According to r2SCAN+rVV10, Hg$_2$MgS$_3$ in #44 has a heat of formation of -0.67 eV per atom.

At the the study of a defect (r2SCAN, against HSE06's band edges) level, Zn on Ga's site in α-AgGaO2 in R-3m shows a defect formation energy at mid-gap under the most favorable growth conditions of 1.16 eV.

According to r2SCAN, Ti$_4$Zr$_5$N$_{10}$ in #36 has a calculated band gap E$_g$ of 0.00 eV.

At the r2SCAN+rVV10 level, In$_6$Pt$_4$IrLi$_5$ in #216 shows a heat of formation of -0.52 eV per atom.

At the HSE06 level, β-AlGaO$_3$ shows a calculated minimum direct energy gap of 5.22 eV, a mass density of 4.88 g cm⁻³ and a decomposition energy (negative if stable) of 1 meV/atom. As measured, AlGaO3 (alloy, R-3c) has a band gap of 6.45 eV (film, XPS energy-loss onset).

According to PBEsol, the (001) surface of La4NiBi2 in I-42d (no spin) (remark: perhaps lowered by a distortion) has a surface energy σ of 0.85 J m-2.

According to r2SCAN+rVV10, AgNaCsSb in #164 has a heat of formation of -0.39 eV per atom.

At the r2SCAN level, cation-ordered rock-salt NbLi$_3$O$_4$ shows a bulk elastic modulus of 104 GPa.